DFT results

| compound | space group | system | functional | remark | result | lab value |
|---|---|---|---|---|---|---|
| cubic ReO3 | - | +1% uniaxial strain along [111] | MACE-MPA-0 (machine-learned potential) | - | mean atomic volume 14 Å3/atom | unstrained ReO3 (Pm-3m): volume 13.02 Å³/atom (diffraction) |
| gamma-AlTi | - | - | PBEsol+DMFT | - | maximum dynamically screened moment of a d shell in the paramagnetic state 0.307 Bohr magnetons; instantaneous d-shell moment (maximum over sites) 1.661 Bohr magnetons; mass enhancement factor 1.304 | - |
| hexagonal ZnTa4C2P | P-6m2 | - | LAK | - | density of electronic states g(E) within roughly 0.2 eV on either side of the Fermi level 0.308 states/eV per atom | - |
| tetragonal Mn-Cu-Pt compound MnCuPt8 | P4/m | - | r²SCAN | not the ground state | density of electronic states g(E) within roughly 0.4 eV on either side of the Fermi level 0.968 states/eV per atom; spin polarisation in the vicinity of the Fermi level 1.90 %; largest normal-mode wavenumber at the simulation cell's Brillouin-zone center 206.8 1/cm; highest spin magnetic moment among all atomic sites 4.143 Bohr magnetons; energy of mixing ΔE_mix (reference states: CuPt4 and MnPt4, both in space group I4/m) -5.135 meV atom⁻¹ | - |
| triclinic NbOIBr | P1 | - | vdW-DF3-opt2 | doubtful | conduction-band effective mass 0.93 mₑ | - |
| tetragonal Zr-Ag-Cd compound Zr2AgCd | P4/mmm | on the lattice of Zr2AgZn | r²SCAN | doubtful | density of electronic states g(E) within roughly 0.2 eV on either side of the Fermi level 1.063 states/eV per atom | - |
| monoclinic rubidium cesium potassium fluoride RbCs3KF5 | Cm | - | r²SCAN | doubtful | hole conductivity effective mass (directional harmonic mean) 5.353 mₑ | - |
| tetragonal Ca5Se4Te | I4/m | -3% biaxial strain in the (001) plane | r²SCAN | - | calculated min. direct gap 2.775 eV | - |
| tetragonal Ba-Zn-Al-Sn compound BaZn2AlSn | I4mm | - | GGA-PBEsol | - | mean atomic volume 23 Å3/atom | - |
| orthorhombic rubidium copper gold oxide Rb2CuAuO4 | Amm2 | - | GGA-PBEsol | doubtful | mean clamped-ion dielectric constant 3.618; static refractive index n(0) averaged over directions 1.902 | - |
| orthorhombic Sc-Pt-Al compound Sc3Pt2Al | Immm | -1% biaxial strain in the (001) plane | HSE | - | softest optical mode frequency at q = 0 (negative if unstable) 54.84 1/cm | - |
| orthorhombic Ga3BP3Sb | Amm2 | - | r2SCAN+D3(BJ) | - | softest optical mode frequency at q = 0 (negative if unstable) 79.96 1/cm | - |
| monoclinic SnThK2Se3S | Pm | - | HSE | - | calculated energy band gap 1.9 eV | - |
| cubic W-Mn-Fe-Al compound WMnFeAl | F-43m | +2% biaxial strain in the (001) plane | HSE | - | softest optical mode frequency at q = 0 (negative if unstable) 166.2 1/cm | - |
| tetragonal barium selenide BaSe3 | P4/mbm | - | r²SCAN | - | mass per unit volume 5.684 g/cm^3; average nearest-neighbor distance ⟨dNN⟩ 2.868 Å; length of lattice vector a 7.472 Å; lattice parameter c 3.916 Å; minimum pair distance r_min around Ba sites 3.382 Å | BaSe3 (BaS3 type, P-421m): density 5.52 g/cm³ (X-ray powder diffraction) |
| orthorhombic Hg3Zn3SeTe5 | Pmm2 | - | Stillinger-Weber (force field) | - | softest optical mode frequency at q = 0 (negative if unstable) 27.99 1/cm | - |